DFT results

## Mn2ZrAs2 (space group I4/mmm)
MS-PBEl results
calculated band-gap energy: 0.0 eV

## CaCsBr2Cl (space group Cmmm)
GW (G0W0 from r2SCAN) results
calculated band-gap energy: 7.4 eV

## AlSiCN (space group P3m1), -0.8% uniaxial strain along [11-20]
DD-r2SCANH results
calculated band-gap energy: 4.9 eV

## Al3Pd2Y (space group P6/mmm)
HISS results
calculated band-gap energy: 0.0 eV

## Al2Ag2STeSe2 (space group C2)
HSE06 hybrid DFT results
calculated band-gap energy: 2.3 eV

## CsYIn2I4Br2 (space group P1)
GW (G0W0 from r2SCAN) results
calculated band-gap energy: 3.9 eV

## TiP-type ZrAs (space group P63/mmc)
DFT-LDA results
calculated band-gap energy: 0.0 eV
lab value: band gap = 0 eV (metallic, no gap)

## Ca4AsSeSCl (space group I-4m2)
r2SCAN+D3(BJ)-ATM results
calculated band-gap energy: 1.7 eV

## LiHg2BSe4 (space group I-4), +3% biaxial strain in the (001) plane
HSE06 hybrid DFT results
calculated band-gap energy: 1.3 eV

## LuHAt2 (space group P63/mmc)
DSH results
calculated band-gap energy: 3.9 eV

## ThSrBr6 (space group R-3), +1% biaxial strain in the (0001) plane
SCAN results
calculated band-gap energy: 4.4 eV

## rock salt MgTe
GW (G0W0 from r2SCAN) results
calculated band-gap energy: 1.5 eV
lab value: MgTe (phase not stated): band gap = 3.49 eV

## Cu2BaSiS4 (space group I-42m)
HSE06 hybrid DFT results
calculated band-gap energy: 2.5 eV

## HfTi2 (space group P6/mmm)
r2SCAN+SOC results
calculated band-gap energy: 0.0 eV

## Fe2CaSi2 (space group I4/mmm), +2% uniaxial strain along [100]
r2SCAN meta-GGA results
calculated band-gap energy: 0.0 eV

## V5TaC3 (space group R3)
DFT-LDA results
calculated band-gap energy: 0.0 eV